monoclinic ordered ThPSe0.5S0.5 (P2_1/m, no. 11) by r2SCAN → cell volume per atom 22.6 Å^3/atom
MgLaScO4 (I4mm) by GW (G0W0 from PBE) → computed band-gap energy 4.33 eV
FeCo2Si6 (P-3m1) by LDA → computed band-gap energy 0.00 eV
rhombohedral Pb3CdSSe3 (R3m, no. 160) by PBEsol → directionally averaged hole effective mass (harmonic mean) 0.200 m0
cubic lead(II) titanate by vdW-DF-cx → cell volume per atom 12.2 Å^3/atom [experiment: PbTiO3 (P4mm): volume 12.67 Å³/atom (158 K, diffraction)]
hexagonal BiTeCl (bismuth tellurium chloride) (P6_3mc, no. 186), +1.5% strain along the [0001] axis, no transverse cell relaxation by r2SCAN+D3(BJ) → lowest optical phonon frequency at Γ (imaginary shown as negative) 17.26 cm⁻¹
InAuAlAs3 (Cm) by r2SCAN → ΔE_f -0.16 eV per atom
tetragonal Mg3Sn2O5 (I4/mmm, no. 139) by PBEsol → electron band mass 0.28 m0
rhombohedral MgPbSSe (R3m, no. 160) by PBEsol → ΔE_f -0.91 eV per atom
antifluorite Rb2S (Fm-3m) by RPBE → computed band-gap energy 2.05 eV
orthorhombic Sr3Ru2SnO9 (Cmmm, no. 65), +1.5% biaxial strain parallel to (001) by PBE → N(E) within ~0.4 eV of E_F 0.326 states/eV per atom, DOS spin polarization near E_F -22.67 %, largest atomic spin magnetic moment 1.427 Bohr magnetons, average in-plane stress (tensile positive) 4.760 GPa
monoclinic AsSb3 (Cm, no. 8) by LDA (remark: doubtful) → N(E) within ~0.2 eV of E_F 0.143 states/eV per atom
Lu2ScAlO6 (I4/m) by r2SCAN → cell volume per atom 11.0 Å^3/atom
Y2Se3 (R-3m) by LDA → cell volume per atom 26.5 Å^3/atom
monoclinic HfGe2SiO8 (Pm, no. 6) by r2SCAN → electron band mass 0.46 m0
tetragonal Cu3Ag3Sn2 (P4mm, no. 99) by PET-OMAD-S (machine-learned potential) (remark: without LO-TO splitting) → top zone-centre optical mode 166 cm⁻¹